Simulation summary

At the PBEsol level, C15 HfCo2 in Fd-3m shows a unit cell dimension a of 6.773 Å. Experimentally, HfCo2 (Fd-3m) has a = 6.896 Å (C15, 298 K).

According to LDA, Fe4O5 in #63 has a spin moment of iron of 3.07 μB and a spin moment of oxygen of 0.04 μB.

According to r2SCAN, nickel(II) sulfate in #63 has an atomisation energy per atom of 4.57 eV atom⁻¹.

According to r2SCAN0, chalcopyrite cadmium tin phosphide in #122 has a volume of 25.1 Å³ per atom.

At the r2SCAN0 level, magnetite (ferroferric oxide) in #227 shows a spin moment of iron of 4.07 μB. In experiments on it, the ordered moment is 4 μB (powder, for Fe, 298 K, A (tetrahedral) site, room temperature uncertain).

At the PBE0 level, siderite (iron carbonate) (remark: of the electrons alone, at long wavelengths) shows a refractive index n of 1.78 and a linear birefringence of 0.217. In the lab, FeCO3 (R-3c) shows a refractive index of 1.789 (calcite type, geometric mean of ordinary (twice) and extraordinary indices) and a size of the birefringence of 0.239 (siderite, at 589 nm).

According to BEEF-vdW, β-gallium(II) sulfide has an isotropic shear modulus of 14.5 GPa, an orientation-averaged Young's modulus of 36.6 GPa, a Poisson's ratio (polycrystalline average) of 0.268, a C11 of 98.0 GPa, a C12 of 23.2 GPa and a C13 of 4.9 GPa. As measured, it has a C11 of 157 GPa (β, single crystal, Brillouin scattering), a C12 of 33 GPa (295 K, ultrasound) and a C13 of 14.3 GPa (single crystal).

At the vdW-DF2 level, rock-salt lanthanum monosulfide (remark: the same as without the splitting, since it is a metal in vdW-DF2) shows a highest phonon frequency as q → 0 including the nonanalytic term of 232 cm^-1.